Crystal	Space group	System	expt.	Method	Remark	Electron affinity χ [eV]
Sb2Se2Te	R-3m	sheet, thickness 1 layer	-	r²SCAN+D4	-	4.59
Cd2SSe	R-3m	(11-20) surface, 4.0 Å film	-	optB86b-vdW	-	4.52
GeBiSbTe4	R3m	sheet, 2-layer slab	-	rev-vdW-DF2	doubtful	4.36
Janus SnSSe	P3m1	sheet, 2-layer slab	-	DFT-LDA	doubtful	5.33
CuPt-ordered Ga2PAs	-	(11-20)-oriented surface, 5.9 Å thick	-	DFT-LDA	-	5.05
InGaSeTe	Cm	sheet, 3-layer slab	-	optB86b-vdW	doubtful	4.54
Bi2InSbTe6	Pm	sheet, 2-layer slab	-	PBE+D3(BJ)	doubtful	4.77
TaNbO5	Pmn21	(100)-oriented surface, 9.6 Å thick	-	revTPSS	-	3.97
BiSbSe3	R3m	sheet, 1 layer	-	GGA-PBE	-	4.94
SrMgO2	Pnma	(001)-oriented surface, 5.4 Å thick	-	GGA-PBEsol	-	2.83
orthorhombic KO4Cl	-	(001)-oriented surface, 10.9 Å thick	-	GGA-PBE	-	1.44
anatase hafnium dioxide	-	(001)-oriented surface, 5.3 Å thick	HfO2 (phase not stated): electron affinity = 2.5 eV	HSE06 hybrid DFT	-	1.78
GeSiO4	Cmmm	(010) surface, 12.3 Å film	-	r2SCAN meta-GGA	-	5.24
WMoS4	Pmmn	sheet, thickness 1 layer	-	DFT-LDA	-	4.28
alpha-quartz SiO2	P3121	(0001) surface, 5.5 Å film	SiO2 (amorphous): electron affinity = 0.9 eV (300 K, approximate)	GGA-PBEsol	-	4.78
MgCdCl4	-	point defect V_Cl (q = 0) (next to 1 Cd and 2 Mg) in a sheet, supercell of 24 atoms	-	GGA-PBEsol	doubtful	4.62
AlSb (aluminium antimonide)	F-43m	(110)-oriented surface, 13.1 Å thick	electron affinity = 3.65 eV (single crystal, (110) face, photoelectric threshold minus gap)	PBE+D3	-	4.02
W2MoS4Se2	-	sheet	-	r2SCAN meta-GGA	-	4.02
ScAlN2	P4/mmm	(110) surface, 8.6 Å film	-	HSE06 hybrid DFT	-	1.73
wurtzite ZnO	P63mc	(10-10) surface, 11.4 Å film	electron affinity = 4.6 eV ((10-10) face)	DFT-LDA	-	5.20
GeSi2	C2/m	(100)-oriented surface, H-terminated 17.7 Å slab	-	HSE06@PBE	-	3.48
Hg4ZnSe5	R3m	(11-20)-oriented surface, 8.5 Å thick	-	LAK	-	4.48
SnGeSSe	Pm	sheet, 1 layer	-	HSE06 hybrid DFT	doubtful	2.88
bulk Janus 3R-MoSSe	-	sheet, thickness 1 layer	-	r²SCAN+rVV10	doubtful	3.70
SnS	Pnma	(010) surface, 4.0 Å film	SnS (Pnma): electron affinity = 3.65 eV (single crystal, 300 K, XPS and IPES)	GGA-PBEsol	-	3.97
ZnWO4 (zinc tungsten oxide)	P2/c	(001)-oriented surface, 4.9 Å thick	-	optB88-vdW	-	4.19
InTe	-	sheet	-	PBE0@PBE	-	3.08
Ga2AlAs2Sb	Cm	(010)-oriented surface, 8.4 Å thick	-	GGA-PBE	-	3.96
ilmenite-type zinc tin trioxide	-	(0001)-oriented surface, 9.5 Å thick	-	GGA-PBE	-	4.95
VReSe2S2	-	sheet	-	GGA-PBEsol	doubtful	4.19
Pb3SSeTe	I4mm	(110) surface, 9.3 Å film	-	DFT-LDA	-	4.04
InAlO3	P63/mmc	(10-10)-oriented surface, 11.3 Å thick	-	PBE0@PBE	-	3.56